Simulation summary

Crystal, Symmetry, System, Functional, Remark, Highest optical phonon frequency at Γ [cm-1], experimental value
ferroelectric NbLiO3, -, "[11-20] axis strained by -1.5%, remaining dimensions unchanged", GGA-PBE, without LO-TO splitting, 863, "unstrained NbLiO3 (R-3): highest zone-centre phonon 738 cm⁻¹ (powder, Raman scattering)"
Ge3Si, P3m1, -1.2% biaxial strain in the (0001) plane, MACE-MPA-0 (machine-learned potential), without LO-TO splitting, 342, -